Calculated properties

Measurements on BaMnSb2 (I4/mmm) find an ordered moment of 3.95 μB (for Mn, at 4 K, by neutron diffraction, on a single crystal). We ran optB86b-vdW on tetragonal BaMnSb$_{2}$ [I4/mmm, #139] (-1.5% [001] uniaxial strain) and found that its largest spin moment on one atom is 3.559 μB.
We ran LDA on rhombohedral BiMn$_{2}$O$_{6}$Sc [R3, #146] (+3.6% [0001] uniaxial strain) and found that its largest spin moment on one atom is 4.289 μB.
We ran GGA-PBE on fluorite-type chromium(IV) oxide [Fm-3m, #225] and found that its largest spin moment on one atom is 2.393 μB.
We ran HSE on tetragonal CrN$_{2}$Nb [P4/mmm, #123] and found that its largest spin moment on one atom is 2.963 μB.
When InMnNb2O8 [C2/c] is calculated with PBE+U, the largest spin moment on one atom is 3.870 μB.
When orthorhombic CeLaZn$_{4}$ [Imm2, #44] ((001) plane strained biaxially by -0.75%) is calculated with GGA-PBEsol, the largest spin moment on one atom is 0.315 μB, the energy relative to the unstrained cell is 0.644 meV/atom and the mean in-plane stress, positive in tension is -0.569 GPa.
When MnSeO4 (α, NiSO4 type, Cmcm) is measured, the ordered moment is 4.76 μB (for Mn, 5 K, neutron diffraction). We ran WC on orthorhombic MnSeO$_{4}$ (manganese(II) selenate) [Cmcm, #63] (FM state) and found that its largest spin moment on one atom is 4.386 μB.
In the lab, MnTe (NiAs type, P63/mmc) at ambient pressure shows an ordered moment of 5 μB (for Mn). We ran r²SCAN on MnTe [I-4m2] (at 6 GPa) and found that its largest spin moment on one atom is 4.128 μB.
When cubic CoIn$_{14}$Ni$_{6}$Zr$_{9}$ [Fm-3m, #225] is calculated with GGA-PBE, the largest spin moment on one atom is 1.550 μB.
We ran PBE+U on orthorhombic Co$_{3}$Gd$_{2}$Zn$_{9}$ [Cmcm, #63] and found that its largest spin moment on one atom is 6.950 μB.
We ran RPBE on a 2D slab of Cl$_{6}$FeRu (remark: doubtful) and found that its largest spin moment on one atom is 3.703 μB.
We ran AM05+U on cubic BiCaFeO$_{6}$Pb [F-43m, #216] and found that its largest spin moment on one atom is 3.532 μB.
When BaFe2TiO6 [R3] is calculated with TPSS, the largest spin moment on one atom is 3.723 μB.
When triclinic Fe$_{4}$O$_{9}$Ta$_{2}$ [P1, #1] is calculated with r²SCAN, the largest spin moment on one atom is 3.640 μB.
We ran HSE on tetragonal Ba$_{2}$NbO$_{6}$Ru [P4/mmm, #123] and found that its largest spin moment on one atom is 0.829 μB.
We ran LDA on orthorhombic Cl$_{2}$CrGaS$_{2}$ [Pmm2, #25] and found that its largest spin moment on one atom is 2.671 μB.
We ran r²SCAN on monoclinic F$_{7}$SrVZn [C2, #5] and found that its largest spin moment on one atom is 1.860 μB.
When rhombohedral Au$_{7}$EuLa [R-3m, #166] is calculated with PBE+U, the largest spin moment on one atom is 6.740 μB.
We ran PBE+U on tetragonal Eu$_{2}$In$_{8}$Pd [P4/mmm, #123] and found that its largest spin moment on one atom is 6.730 μB.
We ran r²SCAN on rhombohedral FMn$_{3}$NaO$_{6}$ [R-3, #148] and found that its largest spin moment on one atom is 2.970 μB.
When tetragonal CoF$_{8}$Mn$_{3}$ [P-4, #81] is calculated with r²SCAN, the largest spin moment on one atom is 4.640 μB.
When monoclinic NiO$_{4}$PTl [C2/c, #15] is calculated with r²SCAN, the largest spin moment on one atom is 1.680 μB.
When monoclinic Fe$_{3}$MgO$_{8}$Si$_{2}$ [C2/m, #12] is calculated with r²SCAN, the largest spin moment on one atom is 3.620 μB.
We ran LDA on rhombohedral Cr$_{2}$GeS$_{6}$Si [R3, #146] (remark: not the ground state) and found that its largest spin moment on one atom is 3.134 μB.